First-principles data

Task: estimate the r²SCAN+rVV10 result for the (101) face of ZnGa2SiAs4 (P-42m, no. 111) (remark: may be polar).
Answer: specific surface energy 0.90 J/m²

Task: estimate the r²SCAN result for SnTa2O6 (C2, no. 5).
Answer: atomic volume 14.2 Å3/atom
In the lab, SnTa2O6 (Cc) shows a volume of 12.85 Å³/atom (diffraction).

Task: estimate the r²SCAN+rVV10 result for Ba4Sr12LaAsS16 (P-1, no. 2).
Answer: atomic volume 28.7 Å3/atom

Task: estimate the r²SCAN+rVV10 result for Cs2NaTaTe4 (C2/c).
Answer: Wulff-averaged surface energy 0.19 J/m², percentage of total facet area from the dominant form in the equilibrium morphology 27 %, flatness of the equilibrium crystal habit 1.13, degree of elongation of the equilibrium particle shape 1.56, particle sphericity from the Wulff construction 0.88 and E_f of a 5 nm nanoparticle -0.867 eV/atom

Q: What does r²SCAN give for CrSn3Ge12Te16 (R3m)?
A: The atomic volume is 28.8 Å3/atom.

Task: estimate the r²SCAN result for ZrPt8Si4 (I4/mmm, no. 139).
Answer: density 14.83 g/cm^3, crystal binding energy relative to isolated atoms 5.98 eV/atom and DOS at EF 0.387 per eV per atom

Task: estimate the r²SCAN result for the (11-21) surface of ThZr2 (P6/mmm) (remark: perhaps lowered by a distortion).
Answer: specific surface energy 1.59 J/m²

Task: estimate the HSE06 result for RbCu9HgMnSb4S13 (C2, no. 5) (remark: the magnetic order is undecided).
Answer: largest local moment 4.26 μB and magnetization 0.09 T

Task: estimate the r²SCAN+rVV10 result for a neutral O vacancy in Y2Mn3Te3O18 (R32) (O-rich).
Answer: formation enthalpy 2.57 eV

Task: estimate the r²SCAN+U result for NaLiCa2Mn2V4(PO4)6 (C2/m, no. 12).
Answer: heat of formation -2.60 eV/atom

Task: estimate the r²SCAN result for Na2CdO2 (I4/mmm).
Answer: atomic volume 15.2 Å3/atom

Task: estimate the PBEsol result for CsRu4Ga2Sb2 (P4/mmm).
Answer: shear modulus 35 GPa and E 87 GPa

Q: What does r²SCAN give for Cs2Ba4Sc20Hf2Ge6N17 (I4/mmm) (remark: the magnetic order is undecided)?
A: The largest local moment is 0.06 μB, the magnetization is 0.01 T and the unsigned degree of spin polarisation at EF is 3 %.

Q: What does r²SCAN give for MgZr (P4/nmm, no. 129)?
A: The atomic volume is 22.8 Å3/atom.

Q: What does r²SCAN give for barium tetrafluoridobromate(III) (BaBr2F8) (I-4, no. 82)?
A: The high-frequency dielectric constant ε∞ (r2SCAN) is 2.53.

Task: estimate the r²SCAN+rVV10 result for Ra2PO2N2H (Cmc21, no. 36).
Answer: density 7.23 g/cm^3, E_compound − E_competing phases 86 meV/atom and crystal binding energy relative to isolated atoms 4.81 eV/atom

Task: estimate the r²SCAN, against HSE06's band edges result for interstitial H in BeGa2SiAs4 (I-4).
Answer: donor transition level below the conduction band minimum 0.89 eV, defect acceptor level above the valence band edge 0.80 eV, depth ΔE of the deepest defect level from the closer of Ec and Ev 0.80 eV and formation energy of interstitial H⁺ with the Fermi level at the valence band maximum 1.30 eV

Task: estimate the HSE06 result for MgZnAl2GeTe3 (Pc, no. 7).
Answer: p-type Fermi surface complexity factor calculated with the HSE06 hybrid functional 1.7, HSE06 hole effective mass along the lightest direction 0.17 m0, mh* in the heaviest direction (HSE06) 1.67 m0, smallest HSE06-calculated vertical energy distance from the hole band to the next band near the VB edge 0.34 eV, assured valence-band Fermi surface complexity factor Nv*K* from HSE06 1.7 and assured hole DOS mass mdh calculated with the HSE06 hybrid functional 0.58 m0

Task: estimate the r²SCAN result for Ra3GaN3 (Cmcm, no. 63).
Answer: heat of formation -0.45 eV/atom

Task: estimate the r²SCAN result for Ni2GaSi3 (P-4m2, no. 115).
Answer: bulk modulus B 163 GPa

Q: What does r²SCAN give for the (0001) surface of BaTb2Rh3Ir3 (P-3m1) (another cut)?
A: The specific surface energy is 0.81 J/m².

Task: estimate the PBEsol result for Pt2Ta4N3 (P63/mmc, no. 194).
Answer: bulk modulus B 304 GPa

Q: What does r²SCAN give for Cs2HfO3 (Cmce)?
A: The heat of formation is -2.62 eV/atom.

Task: estimate the r²SCAN result for the (0001) face of RbInO2 (R-3m, no. 166).
Answer: specific surface energy 0.66 J/m²